Calculated properties

Crystal & Symmetry & Case & Theory & Result & measured \\
\hline
ZnN$_{2}$H$_{4}$Te & No. 4 & - & DFT (r2SCAN) & volume 13 Å³/atom & volume = 13.15 Å³/atom (293 K, diffraction) \\
NbSi$_{5}$C$_{6}$ & No. 156 & - & DFT-PBE & volume 11 Å³/atom & - \\
Li3Mg5 & P3m1 & - & PET-OMat-S (machine-learned potential) & bulk modulus 25 GPa & - \\
WSe2 & - & sheet & DFT-PBE & ionization potential 5.1 eV & - \\